First-principles data

Within PBE+D3(BJ), TiSn2Se6 (R-3) is found to have a computed band gap Eg of 0.0 eV.
TlCl (Fm-3m) was studied in PBEsol+SOC, where its computed band gap Eg equals 1.9 eV. Experiment gives TlCl (cubic, Pm-3m) a band gap of 3.2 eV.
ordered Mg0.5Cd0.5Te (R3m) (+0.75% biaxial strain in the (0001) plane) was studied in GLLB-SC, where its computed band gap Eg equals 2.4 eV.
Within PBE0, CaPbCrNbO6 (F-43m) (on the lattice of SrPbCrNbO6) is found to have a computed band gap Eg of 4.0 eV.
Rb3Sb (P6_3/mmc) (on the lattice of K3Sb) was studied in HSE06@PBE, where its computed band gap Eg equals 0.8 eV. Experimentally, Rb3Sb (cubic) has a band gap of 1.0 eV (p-type photocathode).
Within PBE+D3(BJ), MoSSe (P-6m2) (+2% biaxial strain in the (0001) plane) is found to have a computed band gap Eg of 0.3 eV. When MoSSe (P3m1) is measured, the band gap is 1.96 eV (film, 1 layer, 13 K, scanning tunnelling spectroscopy).
WNbC2 (R-3m) was studied in AM05, where its computed band gap Eg equals 0.0 eV.
2H-CuAlO2 (P6_3/mmc) (-1.2% biaxial strain in the (0001) plane) was studied in GW (G0W0@PBE), where its computed band gap Eg equals 3.0 eV.
Within HSEsol, C (Fd-3m) is found to have a computed band gap Eg of 5.2 eV. In experiments on it, the band gap is 5.45 eV (diamond, 298 K).
Within rVV10, WHfSe2Te2 (P-6m2) is found to have a computed band gap Eg of 0.0 eV.
Within WC, IrCo (R-3m) (-1.6% biaxial strain in the (0001) plane) is found to have a computed band gap Eg of 0.0 eV.
CaCd2P2 (P-3m1) (at 1.5 GPa) was studied in GW (G0W0@PBE), where its computed band gap Eg equals 1.5 eV. In the lab, CaCd2P2 (P-3m1) at ambient pressure shows a band gap of 1.58 eV (powder, photoluminescence).
Within PBE0, Ag2SnCl6 (P4/mnc) is found to have a computed band gap Eg of 3.3 eV.
γ-GaSe (R3m) (-2% biaxial strain in the (0001) plane) was studied in DFT-LDA, where its computed band gap Eg equals 1.1 eV. Measurements on unstrained GaSe (R3m) find a band gap of 2.1 eV (Photoluminescence).
Ag3In4Sb (Pm) was studied in DFT (PBEsol), where its computed band gap Eg equals 0.0 eV.
Within PW91, rutile (TiO2) is found to have a computed band gap Eg of 1.9 eV. Experiment gives it a band gap of 3.03 eV (rutile, bulk).